First-principles data

1. Ta2Re (I4/mmm): HSE mean atomic volume 17 Å^3/atom
2. CaScZn2Ge2 (P-3m1): r²SCAN mean atomic volume 20 Å^3/atom
3. CdZn4S2Te3 (Cm): GGA-PBEsol mean atomic volume 25 Å^3/atom
4. YAG (Y3Al5O12): SevenNet-0 (machine-learned potential) mean atomic volume 11 Å^3/atom [measured: volume = 10.83 Å³/atom (diffraction)]
5. rorisite (CaFCl), -1.2% biaxial strain parallel to (001): PET-OMAD-S (machine-learned potential) mean atomic volume 17 Å^3/atom [measured: unstrained CaFCl (P4/nmm): volume = 17.23 Å³/atom (diffraction)]
6. Zr2Br5Cl (Amm2): vdW-DF3-opt2 mean atomic volume 29 Å^3/atom
7. InGeTe2 (Imma): PET-MAD-S 1.6 (machine-learned potential) mean atomic volume 28 Å^3/atom
8. InAgS (R-3m): r²SCAN mean atomic volume 24 Å^3/atom